Simulation summary

With HSE06+D3(BJ), we obtain for orthorhombic As (Imma, orthorhombic) an electronic DOS in a window of about ±0.4 eV centered on the Fermi energy of 0.069 states/eV per atom.
Calculations on a nitrogen substitutional on oxygen (site 1 of 2) in cubic Ba2Ir3O9 (I23, cubic) (substitution level 1/18) with optPBE-vdW yield an electronic DOS in a window of about ±0.4 eV centered on the Fermi energy of 0.566 states/eV per atom.
With r2SCAN+SOC, we obtain for V substituting for Nb in LaNb2Al4 (I4/mmm) (1 in 8) an electronic DOS in a window of about ±0.4 eV centered on the Fermi energy of 0.689 states/eV per atom.
With r2SCAN, we obtain for an aluminum substitutional on germanium in hexagonal Nb4GeC2Sb (P-6m2, hexagonal) (substitution level 1/4) an electronic DOS in a window of about ±0.4 eV centered on the Fermi energy of 0.450 states/eV per atom.
With PBEsol, we obtain for a carbon substitutional on nitrogen (site 2 of 2) in monoclinic Sc5ZrN6 (C2/m, monoclinic) (substitution level 1/18) an electronic DOS in a window of about ±0.4 eV centered on the Fermi energy of 0.098 states/eV per atom.
Calculations on a neutral zirconium vacancy (12-fold site) in cubic Zr4O (Pm-3m, cubic) (40-atom simulation cell) with PBEsol yield an electronic DOS in a window of about ±0.4 eV centered on the Fermi energy of 0.875 states/eV per atom.
With r2SCAN+D3(BJ)+SOC, we obtain for a hafnium substitutional on scandium in cubic CaScZn4 (F-43m, cubic) (substitution level 1/4) an electronic DOS in a window of about ±0.4 eV centered on the Fermi energy of 0.486 states/eV per atom.
Calculations on orthorhombic Hf10MoGe5 (Amm2, orthorhombic) (distant pair) with HSE06 yield an electronic DOS in a window of about ±0.4 eV centered on the Fermi energy of 0.500 states/eV per atom.
With HSE06, we obtain for a nickel substitutional on iron in tetragonal FePt3 (P4/mmm, tetragonal) (substitution level 1/8) an electronic DOS in a window of about ±0.4 eV centered on the Fermi energy of 0.479 states/eV per atom, a spin polarisation in the vicinity of the Fermi level of -0.77 %, a net spin magnetic moment per cell of 4.378 Bohr magnetons and a max. atomic spin moment ms of 3.901 Bohr magnetons.
With r2SCAN+SOC, we obtain for a silicon substitutional on aluminum (site 1 of 3) in tetragonal La2PdCu3Al4 (P-4m2, tetragonal) (substitution level 1/16) an electronic DOS in a window of about ±0.4 eV centered on the Fermi energy of 0.589 states/eV per atom.
With r2SCAN, we obtain for a neutral palladium vacancy in tetragonal LaPdGaN (P4/nmm, tetragonal) (32-atom simulation cell) an electronic DOS in a window of about ±0.4 eV centered on the Fermi energy of 0.344 states/eV per atom.
Calculations on a gallium substitutional on silicon (6-fold site) in trigonal Zr10Si7 (P-31m, trigonal) (substitution level 1/21) with PBEsol yield an electronic DOS in a window of about ±0.4 eV centered on the Fermi energy of 0.635 states/eV per atom.
With r2SCAN, we obtain for an aluminum substitutional on silicon in tetragonal Ta2MoSi2 (P4/mbm, tetragonal) (substitution level 1/12) an electronic DOS in a window of about ±0.4 eV centered on the Fermi energy of 0.542 states/eV per atom.
With LDA, we obtain for a rhodium substitutional on platinum (site 1 of 2) in trigonal VPt3S8 (P-3m1, trigonal) (substitution level 1/9) an electronic DOS in a window of about ±0.4 eV centered on the Fermi energy of 0.352 states/eV per atom, a spin polarisation in the vicinity of the Fermi level of 47.53 %, a net spin magnetic moment per cell of 3.367 Bohr magnetons and a max. atomic spin moment ms of 1.181 Bohr magnetons.
Calculations on a neutral magnesium vacancy (next to 2 Bi, 4 Mg and 6 Sn) in monoclinic Mg6Sn5Bi (C2/m, monoclinic) (24-atom simulation cell) with r2SCAN yield an electronic DOS in a window of about ±0.4 eV centered on the Fermi energy of 0.377 states/eV per atom.
With r2SCAN, we obtain for Lu substituting for La (15-fold site) in La3Cu (Pnma) (1 in 24) an electronic DOS in a window of about ±0.4 eV centered on the Fermi energy of 1.165 states/eV per atom.
Experimentally, Fe3Ga (Fm-3m) has an ordered moment of 1.7 μB (for Fe). With LDA, we obtain for L12 Fe3Ga an electronic DOS in a window of about ±0.4 eV centered on the Fermi energy of 0.810 states/eV per atom, a spin polarisation in the vicinity of the Fermi level of -17.23 % and a max. atomic spin moment ms of 2.282 Bohr magnetons.
Calculations on a neutral niobium-on-strontium antisite in tetragonal Sr2TaNbO6 (P4/mmm, tetragonal) (40-atom simulation cell) with PBEsol yield an electronic DOS in a window of about ±0.4 eV centered on the Fermi energy of 0.239 states/eV per atom.
Calculations on a neutral Sr interstitial in SrCu (Pnma) (32-atom cell) with LDA yield an electronic DOS in a window of about ±0.4 eV centered on the Fermi energy of 0.579 states/eV per atom.
With LDA, we obtain for a neutral molybdenum vacancy (site 4 of 4) in trigonal TaMo4CN4 (P3m1, trigonal) (40-atom simulation cell) an electronic DOS in a window of about ±0.4 eV centered on the Fermi energy of 0.439 states/eV per atom.
With PBEsol, we obtain for HfZrNb2Sn2 (I4mm) an electronic DOS in a window of about ±0.4 eV centered on the Fermi energy of 0.573 states/eV per atom.
Calculations on a neutral interstitial carbon atom in orthorhombic RuPt4NiGe4 (Amm2, orthorhombic) (30-atom simulation cell) with HISS yield an electronic DOS in a window of about ±0.4 eV centered on the Fermi energy of 0.333 states/eV per atom.
Calculations on tetragonal Ti2FeCoSb2 (I-42d, tetragonal) with MS1 yield an electronic DOS in a window of about ±0.4 eV centered on the Fermi energy of 0.319 states/eV per atom, a spin polarisation in the vicinity of the Fermi level of -81.15 % and a max. atomic spin moment ms of 1.508 Bohr magnetons.
With PBEsol, we obtain for Zn substituting for Ag in TiAg2Al9 (P4/mmm) (1 in 8) an electronic DOS in a window of about ±0.4 eV centered on the Fermi energy of 0.407 states/eV per atom.
Calculations on a neutral phosphorus vacancy in tetragonal YbRu2P2 (I4/mmm, tetragonal) (25-atom simulation cell) with HSE06 yield an electronic DOS in a window of about ±0.4 eV centered on the Fermi energy of 0.405 states/eV per atom.
Calculations on a germanium substitutional on silicon (site 2 of 2) in rhombohedral BaSi2 (R-3m, rhombohedral) (substitution level 1/16) with r2SCAN yield an electronic DOS in a window of about ±0.4 eV centered on the Fermi energy of 0.274 states/eV per atom.
With HISS, we obtain for Fe substituting for Cu in Nb4Cu3 (Cmmm) (1 in 12) an electronic DOS in a window of about ±0.4 eV centered on the Fermi energy of 0.673 states/eV per atom.
Calculations on tetragonal CuGa2Te4 (P-42m, tetragonal) with LDA yield an electronic DOS in a window of about ±0.4 eV centered on the Fermi energy of 0.436 states/eV per atom.
With r2SCAN, we obtain for Pb substituting for Ca (13-fold site) in Ca4In2O (I41/amd) (1 in 16) an electronic DOS in a window of about ±0.4 eV centered on the Fermi energy of 0.319 states/eV per atom.
With LDA, we obtain for trigonal Co4Pd3Ni3 (P3m1, trigonal) (remark: doubtful) an electronic DOS in a window of about ±0.4 eV centered on the Fermi energy of 1.880 states/eV per atom, a spin polarisation in the vicinity of the Fermi level of -0.28 % and a max. atomic spin moment ms of 1.794 Bohr magnetons.
With HSE06, we obtain for monoclinic ordered CuTe0.5S0.5 (P21, monoclinic) an electronic DOS in a window of about ±0.4 eV centered on the Fermi energy of 0.115 states/eV per atom.
Calculations on WP2 (C2/m) with r2SCAN yield an electronic DOS in a window of about ±0.4 eV centered on the Fermi energy of 0.297 states/eV per atom.